Simulation summary

PET-OMat-S (machine-learned potential) predicts that FeCo2NiB4 in Pm (+1% uniaxial strain along [010]) has an E_strained − E_unstrained of 0.579 meV atom⁻¹ and a uniaxial stress (tension positive) of 2.334 GPa.
r²SCAN gives 2H-ScCuO2 in P63/mmc (-2.4% biaxial strain in the (10-10) plane) (remark: without LO-TO splitting) a highest Γ-point phonon frequency of 798 cm⁻¹.
EDIP (force field) predicts that 3C-silicon carbide (+2.4% uniaxial strain along [001]) (remark: without LO-TO splitting) has a highest Γ-point phonon frequency of 1101 cm⁻¹. In experiments on unstrained SiC (3C (zinc blende), F-43m), the highest zone-centre phonon is 797.5 cm⁻¹ (292 K, FTIR reflectance).
GGA-PBE predicts that a 2D sheet of gallium telluride has a valence band maximum below the vacuum level of 5.2 eV.
LAK predicts that ordered Al0.25In0.75N in P-43m, No. 215 has a V/N of 15 Å³ per atom.
PET-OMat-S (machine-learned potential) gives AgInV2O6 in P4/mmm, No. 123 (at 4 GPa) a V/N of 11 Å³ per atom.
PW91 predicts that Ag2F in P-3m1 has a density of states within about 0.2 eV of the Fermi energy of 0.116 states/eV per atom.
GGA-PBE gives Tl2PbSnI6 in P4/mmm, No. 123 a lowest optical phonon frequency at Γ (imaginary shown as negative) of -37.90 cm⁻¹.